DFT results

Ba2 Ge1 O6 Zr1 (No. 123) by LDA => cell volume per atom 12.9 Å³ per atom
Ir2 Mo3 Ni1 Si3 (No. 156), lattice fixed to that of Mo3Co2NiSi3 by PET-OMat-S (machine-learned potential) => stiffness matrix element C44 59.50 GPa, isotropic Poisson ratio (VRH) 0.456
ordered K0.5Na0.5TlCl4 (No. 82), uniaxial strain ∥ [100]: -3%, transverse dimensions constant by PBEsol+D3(BJ) (remark: doubtful) => hole eff. mass (directional harmonic avg.) 2.021 m_e
ordered Sc3P2Se0.5S0.5 (No. 5) by WC => electronic density of states near the Fermi level (within about 0.4 eV) 0.314 states/eV per atom
Br2 Ga1 I1 (No. 12) by rev-vdW-DF2 => electron band mass 0.46 m_e
Fe1 Ir3 (No. 221), +2.25% biaxial strain parallel to (111), zero out-of-plane strain by r2SCAN => magnetization M 0.00 μ_B/atom
Ba2 Cd2 O1 Sb2 (No. 139) by PBEsol => formation energy from the elements -0.97 eV per atom
Ga7 N6 Sb1 (No. 160) by HSE06 => theoretical E_gap 0.00 eV
BaPb4S5 (Immm), on the lattice of BaPb4Se5 by sX-LDA => theoretical lowest direct band-gap energy E_dir 1.496 eV
Al2 In3 N4 Sb1 (No. 160) by SevenNet-l3i5 (machine-learned potential) => K0 90 GPa
Co3 Cu1 Ni4 (No. 8), -1.5% isotropic strain within the (001) plane by PBEsol => cell volume per atom 10.3 Å³ per atom
ordered Ta0.875Nb0.125 (No. 47) by HSE06 => electronic density of states near the Fermi level (within about 0.2 eV) 1.017 states/eV per atom
As2 Ba1 Co6 (No. 123), +2.4% biaxial strain parallel to (001), zero out-of-plane strain by PBEsol => mean nearest-neighbour (NN) spacing 2.469 angstrom, d_min(As–first shell) 2.340 angstrom, maximum first-shell bond length around arsenic 2.340 angstrom
Ag3 Hf1 Na1 Te4 (No. 215), uniaxial [001] strain of +2.4% by HSE06 => electron band mass 0.81 m_e
Au2 C3 S3 (No. 2) by PET-OMAD-S (machine-learned potential) => K0 23 GPa
Sc5RhAu4 (P4/mmm) by r2SCAN => formation energy from the elements -0.91 eV per atom
Cu4 Pt3 (No. 160), +1.5% isotropic strain within the (10-10) plane by r2SCAN => electronic density of states near the Fermi level (within about 0.2 eV) 0.465 states/eV per atom, energy difference ΔE with respect to the unstrained lattice 5.931 meV per atom, mean biaxial stress (tension positive) 4.756 GPa
α-TiAu, uniaxial [001] strain of -0.8% by SCAN => cell volume per atom 16.5 Å³ per atom; vs expt.: unstrained TiAu (Pm-3m): volume = 17.23 Å³/atom (diffraction)
As1 Ba2 F2 Hg2 Sb1 (No. 99) by r2SCAN => formation energy from the elements -1.89 eV per atom
SiO2 (P6322), -2.4% uniaxial strain along [11-20], other dimensions held by TASK (remark: doubtful: the cells may differ in a second way, such as a distortion that only some of them made, so their differences needn't come from the stated change) => hole eff. mass (directional harmonic avg.) 1.938 m_e
ordered Hf0.5Ti0.5TaO4 (No. 10) by LDA => electronic density of states near the Fermi level (within about 0.4 eV) 0.442 states/eV per atom, spin polarisation of the electronic states near the Fermi level 32.78 %, maximum site-projected spin moment 0.785 μB
V2CAs2 (R-3m) by LDA => electronic density of states near the Fermi level (within about 0.2 eV) 0.688 states/eV per atom
Ga2 Ni2 Sr1 (No. 70) by optB88-vdW (remark: doubtful: it includes the strain energy of another functional's geometry) => energy relative to the I4/mmm phase -15.66 meV per atom
TiCoCu (I4mm) by MACE-MPA-0 (machine-learned potential) => Hill shear modulus 65.66 GPa, isotropic Young's modulus in the Voigt–Reuss–Hill (VRH) scheme 174.8 GPa, stiffness matrix element C11 215.4 GPa, stiffness matrix element C12 167.5 GPa, stiffness matrix element C13 120.1 GPa, stiffness matrix element C33 307.5 GPa
Al4 As3 In1 N2 (No. 119) by SevenNet-0 (machine-learned potential) (remark: doubtful: it relaxed to a cell whose proportions differ from the given one's by over 8%) => stiffness matrix element C11 114.2 GPa, stiffness matrix element C12 73.00 GPa, stiffness matrix element C13 82.11 GPa, stiffness matrix element C33 100.2 GPa, stiffness matrix element C44 -162.3 GPa
ordered Hf0.5Zr0.5Fe2 (No. 216) by PBEsol+DMFT => maximum long-time d-shell magnetic moment in the paramagnetic phase 0.758 μB, largest instantaneous d-shell magnetic moment 1.946 μB, quasiparticle mass renormalization 1.909
C6H2B2Cl2Se4 (P-1), at 2 GPa by r²SCAN+D3(BJ) => electron band mass 1.07 m_e
B2 Mn6 Si1 (No. 71) by MACE-MPA-0 (machine-learned potential) => Hill shear modulus 119.2 GPa, isotropic Young's modulus in the Voigt–Reuss–Hill (VRH) scheme 292.8 GPa, isotropic Poisson ratio (VRH) 0.228, polycrystalline longitudinal sound velocity 6.882 km/s, vt (polycrystal) 4.083 km/s, θD^el 629.2 K
Fe1 In1 Ir2 (No. 221) by PBEsol => cell volume per atom 14.9 Å³ per atom
ordered Ba0.5Sr0.5ZrO3 (No. 38) by PBEsol => unit-cell edge length a 8.309 angstrom, cell parameter along the b axis 5.877 angstrom, c-axis lattice parameter 5.894 angstrom, volumetric mass density 5.808 g/cm^3, mean nearest-neighbour (NN) spacing 2.208 angstrom
ordered Hg0.2Mg0.8Te (No. 160) by PBEsol => hole eff. mass (directional harmonic avg.) 0.208 m_e
Cr1 La1 Rh6 (No. 123) by r2SCAN => electronic density of states near the Fermi level (within about 0.2 eV) 0.905 states/eV per atom, Hill shear modulus 79.19 GPa, isotropic Young's modulus in the Voigt–Reuss–Hill (VRH) scheme 207.9 GPa, stiffness matrix element C11 295.1 GPa, stiffness matrix element C12 153.9 GPa, stiffness matrix element C13 134.0 GPa